## Sc3Rh5Si2 (space group P4/mbm)
r2SCAN meta-GGA results
cell volume per atom: 15.6 Å³ per atom

## Cu2ZnSnTe2S2 (space group C2)
r2SCAN+rVV10 results
bulk modulus: 66 GPa

## Ba4OF6 (space group P42/nmc)
r2SCAN meta-GGA results
heat of formation: -3.90 eV per atom

## NbCoB2 (space group Pnma)
r2SCAN, for the best-conducting or the mean polarisation results
remark: above a zero of ε1 at 0.54 eV that is too damped to count
Epl of the lowest plasmon mode (best-conducting or average polarization): 23.08 eV

## Rh2MnPb (space group Fm-3m)
DFT (PBEsol) results
average transport spin polarization P (phonon scattering only): 48 %
maximum spin polarization of the phonon-limited current over all directions: 48 %
unsigned mean current spin polarisation with phonon scattering alone: 48 %
intrinsic (phonon-limited) resistivity along the easy transport direction at room temperature: 15.73 μΩ·cm

## ordered In1.5Ga0.5O3 (space group R-3)
HSE06 hybrid DFT results
computed energy band gap: 2.99 eV

## hexagonal GaTe (space group P63/mmc)
Boltzmann equation in r2SCAN+rVV10 results
wave-like tunneling fraction of the lattice thermal conductivity at room temperature from the Boltzmann transport equation with r2SCAN: 0.29 %
max/min LTC anisotropy at room temperature (DFT-r2SCAN + BTE): 10.00
lattice thermal conductivity along the least conductive direction at room temperature (BTE, r2SCAN): 1.80 W m⁻¹ K⁻¹
mean relative phonon linewidth at room temperature (BTE, r2SCAN): 0.63 %
mean κ_lat at room temperature obtained by solving the phonon Boltzmann equation with r2SCAN force constants: 12.57 W m⁻¹ K⁻¹
experiment: GaTe (C2/m): thermal conductivity 8 W/(m K) (single crystal, 300 K, laser flash)

## Mn2FeGa3 (space group Cmce)
r2SCAN meta-GGA results
total magnetic moment per atom: 0.00 μB per atom

## GdBiTe3 (space group R3m)
r2SCAN+rVV10 results
shear modulus μ: 19 GPa
Young's modulus E: 47 GPa

## Pt2AuZn4 (space group Cmmm)
r2SCAN meta-GGA results
rms group velocity of electrons at the Fermi energy: 9.26 10⁵ m/s
Drude plasma frequency for E ∥ a: 3.97 eV
intraband plasma frequency for b-axis polarisation: 6.20 eV
plasma frequency ωp along c: 7.04 eV

## Bi3PS2 (space group C2/c)
r2SCAN+rVV10 results
cell volume per atom: 25.1 Å³ per atom

## Ti3Nb3Sn2(12-32) slab (space group R32)
r2SCAN meta-GGA results
surface energy per unit area: 1.85 J/m2

## Zr3O(21-31) slab (space group P6322)
r2SCAN meta-GGA results
surface energy per unit area: 1.92 J/m2

## stannite Cu2HgGeTe4 (space group I-42m)
HSE06 hybrid DFT results
total magnetic moment per atom: 0.00 μB per atom

## ordered ZnSn0.5Ge0.5P2 (space group I-4)
HSE06 hybrid DFT results
lattice thermal conductivity along the a axis at room temperature from the Boltzmann transport equation with HSE06: 32.84 W m⁻¹ K⁻¹
BTE-calculated LTC along the b axis at room temperature using HSE06: 32.84 W m⁻¹ K⁻¹
κL along c at room temperature (HSE06, phonon BTE): 32.75 W m⁻¹ K⁻¹
Λ50 at room temperature (phonon BTE, HSE06): 456.1 nm
κL,avg (300 K, isotopically pure, BTE, HSE06): 35.52 W m⁻¹ K⁻¹
four-phonon scattering rate normalized to the total rate for heat-carrying phonons at room temperature (BTE at the HSE06 level): 10.0 %

## HfZr4C4 (space group C2/m)
r2SCAN meta-GGA results
shear modulus μ: 142 GPa
Young's modulus E: 339 GPa